formula & space group & case & functional & remark & result & observed \\
\hline
YCu2 & Imma & - & PBE & - & crystal density 6.62 g cm⁻³; decomposition energy ΔE_d (compound minus competing phases) -38 meV/atom; E_coh 4.02 eV atom⁻¹; DOS(E_F) 0.62 per eV per atom & - \\
SrV2F12 & P-4m2 & - & r²SCAN+rVV10 & - & crystal density 3.16 g cm⁻³; decomposition energy ΔE_d (compound minus competing phases) 55 meV/atom; E_coh 4.71 eV atom⁻¹ & - \\
Na4NiSbO6 & C2 & - & r²SCAN+U & the magnetic order is undecided & maximum local moment m_max 1.10 μB; net magnetization 0.09 T; ferromagnetic stabilization energy relative to the lowest competing magnetic order 0.0 meV per magnetic atom & - \\
FeF3 (iron(III) fluoride) & R32 & - & r²SCAN+U & - & maximum local moment m_max 4.06 μB; net magnetization 0.00 T; ferromagnetic stabilization energy relative to the lowest competing magnetic order -63.8 meV per magnetic atom & FeF3 (Fd-3m): ordered moment = 3.32 μB (for Fe, by neutron scattering); FeF3 (R-3c): saturation magnetisation = 0.004 T (300 K, weak ferromagnetic moment) \\
PtSnF8 & C2 & - & r²SCAN+rVV10 & - & net magnetic moment μ 0.0 μB/atom & - \\
Al(OH)3 & P31m & - & r²SCAN+rVV10 & - & volume per atom 7 Å^3/atom & Al(OH)3 (P21/c): volume = 7.54 Å³/atom (diffraction) \\
CsPbAsO4 & Pnma & compare: structure & LDA & - & volume in the local-density approximation 16.71 Å^3/atom; E_f (LDA) -1.693 eV atom⁻¹ & - \\
LiMnCrO4 & Imma & - & PBEsol, harmonic & - & lowest Γ-point optical phonon frequency (PBEsol, negative if imaginary) 189 1/cm; PBEsol maximum zone-center phonon frequency without the nonanalytic term 637 1/cm; lowest phonon frequency at cell-doubling q-points (PBEsol, negative if imaginary) 97 1/cm; largest imaginary phonon frequency from PBEsol (shown as negative, 0 if none) 0 1/cm; maximum phonon frequency (PBEsol) 656 1/cm; average phonon frequency (PBEsol) 416 1/cm & - \\